Computed values

rhombohedral Ta₂Ru₃Sn₂ (R3m, #160) / r2SCAN / second-order elastic constant C11 359 GPa / second-order elastic constant C12 153 GPa / second-order elastic constant C13 140 GPa / second-order elastic constant C33 350 GPa / second-order elastic constant C44 95.9 GPa / second-order elastic constant C14 1.3 GPa
orthorhombic CuGeO₃ / r²SCAN+rVV10 / dν/dP of the highest-wavenumber mode 0.4 cm-1/GPa / mode Grüneisen parameter γ(ω_max) 0.02 / lowest mode gamma of vibrations at 50 cm-1 or higher -1.02 / K0 48 GPa; vs experiment: bulk modulus 40 GPa (energy-dispersive synchrotron X-ray diffraction)